Computed values

NiSbSe (space group P213), (201) surface, no spin by r2SCAN+rVV10 -> surface energy σ 0.83 J m⁻²
chalcopyrite CuBSe2 by GGA-PBEsol -> ρ 5.83 g/cm3, formation energy with respect to competing phases 32 meV atom⁻¹
orthorhombic intermetallic NbCuAl (space group Amm2, #38) by r²SCAN -> B_0 170 GPa
tetragonal intermetallic In5Bi3 (space group I4/mcm, #140) by GGA-PBEsol -> ρ 8.94 g/cm3, formation energy with respect to competing phases 28 meV atom⁻¹, total density of states (TDOS) at E_F 0.51 per eV per atom
cubic lanthanum aluminium oxide by r²SCAN -> self-trapped hole level depth 1.17 eV, E_ST(h⁺) 0.317 eV
orthorhombic tantalum niobium boride TaNb2B4 (space group Immm, #71), (114) slab by r²SCAN -> WF 3.84 eV
monoclinic LiYSiO4 (space group P2_1/c, #14) by an estimate of Ce³⁺'s light (r2SCAN+U ΔSCF and a learned potential's force constants, scaled to measurement) -> estimated photon energy of 5d → 4f emission from trivalent cerium 3.34 eV
tetragonal intermetallic PmAgBi2 (space group P4/nmm, #129) by r²SCAN (remark: +1.95 eV on another face) -> OOH adsorption energy (r2SCAN) 2.36 eV
triclinic Y7AlCr8Te8O48 (space group P-1, #2) by r2SCAN+U -> B_0 164 GPa
Cd2Zn2TeSe3 (space group C2) by r2SCAN+rVV10 -> volume per atom 26.6 Å^3/atom
SrTiO3 (space group R3m) by HSE -> ΔE_f -3.27 eV atom⁻¹; vs experiment: SrTiO3 (perovskite, Pm-3m): formation enthalpy -1653 kJ/mol (galvanic cell measurements)
trigonal Bi2Ge2S5 (space group P-3m1, #164) by r2SCAN+rVV10 -> ρ 5.75 g/cm3, formation energy with respect to competing phases 85 meV atom⁻¹, cohesive energy per atom 3.48 eV atom⁻¹